Computed values

With sX-LDA, we obtain for a neutral I vacancy ($\mathrm{V_{I}}$) (site 2 of 2) in a sheet of ZrI$_{2}$ (36 atoms/cell) (remark: doubtful) an electron affinity of 3.90 eV.
Calculations on the (11$\bar{2}$0) surface plane of RbMgCrF$_{6}$ (P312) (10.5 Å slab) with r²SCAN yield an electron affinity of 4.30 eV.
With LDA, we obtain for the (100) surface of BeCd3S4 (I-42m) (14.0 Å film) an electron affinity of 5.62 eV.
Calculations on the (100) surface of CaLa2ThN4 (I4/mmm) (10.2 Å film) with HSE yield an electron affinity of 1.22 eV.
With GGA-PBEsol, we obtain for the (100) surface plane of SnS (I4/m) (11.1 Å slab) an electron affinity of 4.07 eV. When SnS (orthorhombic (GeS-type, Pnma)) is measured, the electron affinity is 3.78 eV ((100) face, photoemission plus optical absorption).
With GGA-PBEsol, we obtain for the (100) surface of Mg3SSe2 (Immm) (5.7 Å film) an electron affinity of 4.29 eV.
With optB88-vdW, we obtain for the (010) surface plane of K$_{2}$Cd$_{3}$SnP$_{4}$ (Cm) (4.3 Å slab) an electron affinity of 2.60 eV.
With GGA-PBEsol, we obtain for the (11$\bar{2}$0) surface plane of MgBeZn$_{2}$Te$_{4}$ (P3m1) (4.2 Å slab) an electron affinity of 2.92 eV.